Computed values

[PET-OMat-S (machine-learned potential)] B4Ge (space group No. 166): lowest optical phonon at the zone centre (negative if imaginary) = -179.9 cm⁻¹
[PET-MAD-S 1.6 (machine-learned potential)] CoNiB2 (space group No. 38), +3% biaxial strain in the (001) plane: volume = 8.0 Å³ per atom
[GGA-PBEsol] wurtzite SiGe (space group P63mc): lattice constant a = 3.913 Å, lattice constant c = 6.463 Å, density = 3.904 g/cm³, mean distance to the nearest neighbour = 2.401 Å
[GGA-PBE] ScIn2GaO6 (space group No. 146), +2% biaxial strain in the (0001) plane, other dimensions held (remark: doubtful): energy relative to the unstrained cell = 11.66 meV/atom
[PBE+U] CuZnO2 (space group No. 187): density of states within about 0.2 eV of the Fermi level = 0.472 states/eV per atom, mean Fermi velocity = 2.973 10⁵ m/s
[GFN1-xTB (tight binding)] Sn (space group No. 63) (remark: without LO-TO splitting): highest zone-center phonon = 240 cm⁻¹; vs expt.: Sn (β-Sn, I41/amd): highest zone-centre phonon = 132.5 cm⁻¹ (Γ5 mode, neutron scattering)
[r²SCAN] Zn3InScO6 (space group No. 160): hole mass (harmonic mean over directions) = 1.282 m_e
[GGA-PBEsol] In3AsSb2 (space group No. 119): lowest optical phonon at the zone centre (negative if imaginary) = 35.53 cm⁻¹
[GGA-PBE] BaSrSn (space group No. 44): formation energy = -0.46 eV per atom
[GGA-PBE] SnHfO3 (space group Pm-3m), at 3 GPa: volume = 13.8 Å³ per atom
[GGA-PBE] NbP (space group I41md), +3% biaxial strain in the (110) plane: lattice constant a = 3.373 Å, lattice constant c = 11.78 Å, density = 6.146 g/cm³, mean distance to the nearest neighbour = 2.536 Å, shortest distance from P to its first shell of neighbours = 2.536 Å, longest distance from P to its first shell of neighbours = 2.628 Å; vs expt.: unstrained NbP (I41md): a = 3.334, c = 11.373 Å (single crystal, single-crystal X-ray diffraction); unstrained NbP (tetragonal, I41md): density = 6.5 g/cm³ (298 K)
[PBE+D3(BJ)] TiMo2PtS8 (space group No. 156), -2% biaxial strain in the (0001) plane: density of states within about 0.4 eV of the Fermi level = 0.327 states/eV per atom, energy relative to the unstrained cell = 9.824 meV/atom, mean in-plane stress, positive in tension = -4.487 GPa
[r²SCAN] CoAl (space group No. 166): density of states within about 0.2 eV of the Fermi level = 0.778 states/eV per atom, mean Fermi velocity = 3.240 10⁵ m/s, spin polarisation near the Fermi level = -63.44 %, largest spin moment on one atom = 1.165 μB
[LDA] ScSbSe2Te (space group R3m) (remark: without LO-TO splitting): highest zone-center phonon = 254 cm⁻¹
[MACE-MPA-0 (machine-learned potential)] Li8HfO6 (space group No. 148), -0.8% biaxial strain in the (0001) plane: volume = 9.0 Å³ per atom
[SevenNet-0 (machine-learned potential)] Sr2ZrNbO6 (space group No. 123): bulk modulus = 157 GPa
[rev-vdW-DF2] La10Ge3Si3 (space group No. 189): density of states within about 0.4 eV of the Fermi level = 0.992 states/eV per atom
[GGA-PBEsol] rock-salt GdBi: volume = 31.2 Å³ per atom
[GGA-PBEsol] Sc3In2AlN6 (space group No. 12), -0.8% biaxial strain in the (001) plane: volume = 11.1 Å³ per atom
[GGA-PBEsol] NaFeSn2O6 (space group No. 15), +1.6% biaxial strain in the (001) plane, other dimensions held (remark: not the ground state): electron effective mass = 1.87 electron masses
[GGA-PBEsol] Ta5WN6 (space group No. 146), at 6 GPa: lattice constant a = 5.305 Å, lattice constant c = 18.24 Å, density = 13.14 g/cm³, mean distance to the nearest neighbour = 1.956 Å, mean distance from the W site to its 4 nearest neighbours = 2.025 Å
[GGA-PBEsol] SbB4As5 (space group No. 160): volume = 16.1 Å³ per atom
[MACE-MPA-0 (machine-learned potential)] Ag2In (space group Cm), -1.2% biaxial strain in the (001) plane: volume = 19.6 Å³ per atom
[GGA-PBE] HoFe2SiC (space group No. 63): volume = 13.1 Å³ per atom